Calculations on a neutral yttrium antisite on the zinc site in cubic YScZnIn (F-43m, no. 216) (32-atom cell) with SG4 yield a density of states within about 0.4 eV of the Fermi level of 0.890 states/eV per atom.

Calculations on a lead substitutional on bismuth (6-fold site) in triclinic MnBi2Te4 (P-1, no. 2) (1 in 8) with mBEEF (remark: not the ground state) yield a theoretical widest gap near the Fermi level of 0.252 eV and a theoretical gap between filled and empty levels of 0.000 eV. Experiment gives undoped MnBi2Te4 (R-3m) a band gap of 0.17 eV (single crystal, 30 K, infrared interband onset).

Calculations on monoclinic KAuCdS2 (P2/c, no. 13) with DFT-PBEsol yield an electron effective mass of 0.40 electron masses.

With HISS, we obtain for a neutral oxygen interstitial defect in hexagonal HfRhSn (P-62c, no. 190) (36-atom cell) a density of states within about 0.4 eV of the Fermi level of 0.187 states/eV per atom.

With DFT-HSE06, we obtain for orthorhombic Cr2Fe (Fmmm, no. 69) a density of states within about 0.2 eV of the Fermi level of 0.449 states/eV per atom, a spin polarisation near the Fermi level of 16.15 % and a largest spin moment on one atom of 2.969 μB.

With DFT-r2SCAN, we obtain for Ti substituting for Y in Y4SiSb2 (I-42d) (1 in 16) a density of states within about 0.4 eV of the Fermi level of 0.582 states/eV per atom, a spin polarisation near the Fermi level of 16.23 %, a net spin moment of the cell of 8.034 μB and a largest spin moment on one atom of 1.635 μB.

Calculations on rhombohedral Sn2AsTe (R-3m, no. 166) with DFT-r2SCAN yield a lattice constant a of 4.239 Å, a lattice constant c of 21.25 Å, a density of 6.627 g/cm³, a mean distance to the nearest neighbour of 2.966 Å and a shortest distance between two atoms of 2.906 Å.

With DFT-r2SCAN, we obtain for a neutral tin antisite on the scandium site (site 1 of 2) in hexagonal Sc4SnBiN2 (P-6m2, no. 187) (32-atom cell) a mean outward shift of the defect site's first shell of neighbours of 0.168 Å and a largest shift of a host atom of 0.179 Å.

Calculations on monoclinic MgSbSe2I (100) (C2/m, no. 12) (6.6 Å film) with HSEsol yield an ionization energy of 6.02 eV.

Calculations on the (11-20) surface of NbW4Mo (P3m1) (9.0 Å film) with r2SCAN+SOC yield a work function of 4.72 eV.

With DFT-PBEsol, we obtain for a gallium substitutional on tin (next to 11 Ag and 1 Sn) in monoclinic Ag8Sn3 (C2/m, no. 12) (1 in 9) a density of states within about 0.4 eV of the Fermi level of 0.295 states/eV per atom.

Calculations on rhombohedral Zr3ON (R3c, no. 161) with SCAN (remark: doubtful: it includes the strain energy of another functional's geometry) yield an energy of mixing from Zr3O2 and Zr3N2 in the R-3c structure of -10.46 meV/atom.

With DFT (LDA), we obtain for the (100) surface of CaTl2Br4 (C2/m) (12.2 Å film) an electron affinity of 3.22 eV.

With DFT-HSE06, we obtain for cubic LaNiBi (110) (F-43m, no. 216) (11.7 Å film) an electron affinity of 3.09 eV.

With DFT-r2SCAN, we obtain for orthorhombic MgNiIn (100) (Pnma, no. 62) (8.5 Å film) a surface energy of 1.21 J/m².

With DFT-PBEsol, we obtain for rhombohedral Be3ZnTeS3 (R3m, no. 160) a longitudinal speed of sound in a polycrystal of 6.138 km/s, a transverse speed of sound in a polycrystal of 3.536 km/s and an elastic Debye temperature of 452.3 K.

With r2SCAN+D3(BJ), we obtain for a neutral Sn vacancy in Pd2CuSn (P4/mmm) (32-atom cell, from the pure elements) a formation energy of 1.80 eV.

Calculations on a neutral Y vacancy (next to 2 As, 3 Bi and 1 Sb) in Y6As2SbBi3 (P-1) (36-atom cell, from the pure elements) with DFT-HSE06 (remark: doubtful: it includes the strain energy of another functional's geometry) yield a formation energy of 5.06 eV.

With DFT (LDA), we obtain for tetragonal Sc2S (P4/nmm, no. 129) a density of states within about 0.2 eV of the Fermi level of 0.836 states/eV per atom.

With DFT-PBEsol, we obtain for monoclinic MnFeS3 (010) (P21/m, no. 11) (9.7 Å film) (remark: doubtful) a mean distance to the nearest neighbour of 2.167 Å, a distance between the film's outermost nuclei of 8.614 Å and a shortest distance between two atoms of 2.093 Å.

With SevenNet-l3i5 (machine-learned potential), we obtain for trigonal MgCd2Hf3N6 (P31m, no. 157) a volume of 13.4 Å³ per atom.

With N12, we obtain for a lithium substitutional on arsenic in tetragonal NbAs (I41md, no. 109) (1 in 18) a theoretical gap between filled and empty levels of 0.000 eV.

With HISS, we obtain for monoclinic CdZn4S2Te3 (010) (Cm, no. 8) (4.2 Å film) (remark: doubtful: it includes the strain energy of another functional's geometry) a surface energy of 0.25 J/m².

Calculations on a neutral germanium antisite on the iodine site (site 1 of 2) in monoclinic Sr4GeTeI2 (P2/m, no. 10) (32-atom cell) with DFT-HSE06 yield a theoretical widest gap near the Fermi level of 0.347 eV, a theoretical gap between filled and empty levels of 0.069 eV and a largest spin moment on one atom of 0.750 μB.